SrHgF3 (R3c) was studied in BLYP (remark: doubtful: it includes the strain energy of another functional's geometry), where its formation enthalpy equals -2.64 eV/atom. Pb<sub>2</sub>Se<sub>3</sub>Sn<sub>4</sub>Te<sub>3</sub> (P2/m) was studied in DFT-PBEsol, where its distance from tellurium to the closest atom in its first coordination shell equals 3.099 Å and its maximum distance from Te to its first-shell neighbors equals 3.180 Å. Within PET-OMAD-S (machine-learned potential), O<sub>4</sub>SiSn (P2<sub>1</sub>/c) ((001) plane strained biaxially by +2.4%, remaining dimensions unchanged) is found to have an E<sub>strain</sub> of 16.30 meV atom⁻¹ and an average in-plane stress (tensile positive) of 10.40 GPa. Within DFT-PBEsol, CuGaCl4 (Cmmm) (at 4 GPa) (remark: doubtful) is found to have an effective mass of electrons of 0.48 m_0. Pb5CdTe6 (C2/m) (-1% uniaxial strain along [100]) was studied in DFT-PBEsol, where its V/N equals 32.2 Å3/atom. Al<sub>2</sub>NbO<sub>12</sub>Pb<sub>4</sub>Ta (I4/mmm) was studied in MACE-MPA-0 (machine-learned potential), where its formation enthalpy equals -2.29 eV/atom. Fe3GaO6 (R3) was studied in mBJ, where its maximum atom-resolved spin moment equals 4.088 Bohr magnetons. Al3PAs2 (Imm2) (+1% uniaxial strain along [010]) was studied in PBE0@PBE, where its calculated smallest valence-to-conduction band gap at the same k-point equals 2.953 eV. HfO<sub>8</sub>Ti<sub>3</sub> (C222) was studied in PET-OMAD-S (machine-learned potential), where its V/N equals 11.9 Å3/atom. Within DFT-PBE, AlC<sub>2</sub>Ta<sub>3</sub> MAX phase (+1.2% (10-10) biaxial strain) is found to have a V/N of 13.6 Å3/atom. Experiment gives unstrained AlC2Ta3 (P63/mmc) a volume of 13.18 Å³/atom (293 K, diffraction). Within PBEsol+D3(BJ), sulphur (P3<sub>2</sub>21) (remark: doubtful: it includes the strain energy of another functional's geometry) is found to have a total energy with respect to the R-3 structure of -12.39 meV atom⁻¹. Within CHGNet 0.3.0 (machine-learned potential), B1 ferrous oxide (initial space group R-3m) is found to have a total energy with respect to the NaCl-type structure of 0.00 meV atom⁻¹. Y2ScGaN4 (P4mm) (on the lattice of Y2ScInN4) was studied in DFT (LDA), where its m<sub>h</sub>* (harmonic average over directions) equals 0.349 m_0. AlAsGaSb (R3m) (+1.6% (0001) biaxial strain) was studied in MACE-MPA-0 (machine-learned potential), where its E<sub>strain</sub> equals 5.005 meV atom⁻¹ and its average in-plane stress (tensile positive) equals 1.851 GPa. HfO<sub>9</sub>Pb<sub>3</sub>Ti<sub>2</sub> (P4mm) was studied in DFT-PBE, where its V/N equals 14.1 Å3/atom. Ir<sub>2</sub>NbZr (Pm) (in the ZrNbNi<sub>2</sub> lattice) was studied in rSCAN, where its mean density of states in a window of roughly ±0.2 eV centred on E<sub>F</sub> equals 0.550 states/eV per atom and its Fermi-surface average of v<sub>F</sub> equals 4.720 10⁵ m/s. Within optB88-vdW, zirconium diselenide (Fm-3m) is found to have a formation enthalpy of -1.08 eV/atom. Within DFT-HSE06, LGSe (Ima2) is found to have a calculated band gap of 1.26 eV. When LiGaSe2 (Pna21) is measured, the band gap is 3.34 eV (single crystal, 298 K). Within LAK, N<sub>2</sub>NbTa (Amm2) (remark: doubtful: it includes the strain energy of another functional's geometry) is found to have a formation enthalpy of -1.12 eV/atom. Within PBE+D3(BJ), MoS<sub>4</sub>Zr (P-6m2) ((0001) plane strained biaxially by -2.4%, remaining dimensions unchanged) (remark: without LO-TO splitting) is found to have a highest Γ-point phonon frequency of 441 cm-1. Within PET-MAD-S 1.6 (machine-learned potential), yttrium mononitride (P6<sub>3</sub>/mmc) (initial space group P63/mmc) is found to have a formation enthalpy of -1.91 eV/atom. In experiments on YN (fcc, Fm-3m), the formation enthalpy is -71.5 kcal/mol (298 K). Within PBE+D4, CdSe<sub>2</sub>Zn (P3m1) is found to have a formation enthalpy of -0.59 eV/atom. Within DFT-r2SCAN, NaCl-type lanthanum bismuthide is found to have a V/N of 37.0 Å3/atom. Within DFT (LDA), MgO<sub>3</sub>Zn<sub>2</sub> (Cm) is found to have a m<sub>h</sub>* (harmonic average over directions) of 0.763 m_0. Cl<sub>4</sub>CoLi<sub>2</sub> (Cmmm) was studied in DFT-PBE, where its maximum distance from Co to its first-shell neighbors equals 2.453 Å. NbP (I41md) was studied in revPBE, where its lowest optical phonon frequency at Γ (imaginary shown as negative) equals 178.3 cm-1. Within HSE06@PBE, WMoS3Se (Cm) (+1.5% biaxial strain in the (100) plane) is found to have a calculated band gap of 1.00 eV. Al<sub>2</sub>As<sub>5</sub>Ga<sub>3</sub> (R3m) was studied in GFN1-xTB (tight binding), where its V/N equals 23.1 Å3/atom. Within DFT (LDA), Fe2PtMn9 (P4/mmm) (-1.5% uniaxial strain along [100]) is found to have a mean density of states in a window of roughly ±0.4 eV centred on E<sub>F</sub> of 1.393 states/eV per atom, an E<sub>strain</sub> of 2.447 meV atom⁻¹ and a longitudinal stress in uniaxial tension (+) or compression (−) of -4.777 GPa. Within PW91, CdCl2 (Pnnm) is found to have a low-frequency dielectric constant of 12.9. Within r2SCAN+rVV10, SnReS4 (tin rhenium sulfide) (#187) (uniaxially strained by +3% along [1-100]) is found to have a mean density of states in a window of roughly ±0.2 eV centred on E<sub>F</sub> of 0.300 states/eV per atom. Within PBE+SOC, NbPtSi<sub>2</sub> (Pmmm) is found to have a mean density of states in a window of roughly ±0.2 eV centred on E<sub>F</sub> of 0.579 states/eV per atom and a Fermi-surface average of v<sub>F</sub> of 4.724 10⁵ m/s.